When AlIn in #38 is calculated with GAM, the volume is 20.5 Å³/atom. We ran PET-OMat-S (machine-learned potential) on CoIn2 in Fddd (at 5 GPa) and found that its volume is 17.7 Å³/atom. In the lab, CoIn2 (Fddd) at ambient pressure shows a volume of 18.46 Å³/atom (diffraction). We ran DFT-PBEsol on V6Ni3Pt in Amm2 (at 4 GPa) and found that its volume is 12.1 Å³/atom. When Mn$_{2}$Al$_{2}$Si in #164 is calculated with MACE-MPA-0 (machine-learned potential), the volume is 14.4 Å³/atom.